First-principles data

crystal; space group; system; measured; method; volume [Å³ per atom]
V2MoO8; Cmm2, #35; -1.5% uniaxial strain along [100]; unstrained V2MoO8 (Cmm2): volume = 13.18 Å³/atom (diffraction); r²SCAN; 13.0